Computed values

Formula	Symmetry	System	Method	Remark	Result	observed
CaPtAs2O8	#12	+1% (001) biaxial strain	PBEsol	without LO-TO splitting	ω_max(Γ) 914 cm⁻¹	-
CdCN2	R-3m	+1.5% shear strain between [0001] and [11-20]	r2SCAN	-	E_strain 0.144 meV per atom; shear stress τ 0.154 GPa	-
CuHg2As2O8	P-1	-	PBEsol	doubtful: two programs disagree under PBEsol	atomic volume 15 A^3/atom	-
galena (PbS)	Fm-3m	+1% biaxial strain in the (111) plane	WC	-	atomic volume 26 A^3/atom	unstrained PbS (Fm-3m): volume 25.91 Å³/atom (150 K, diffraction)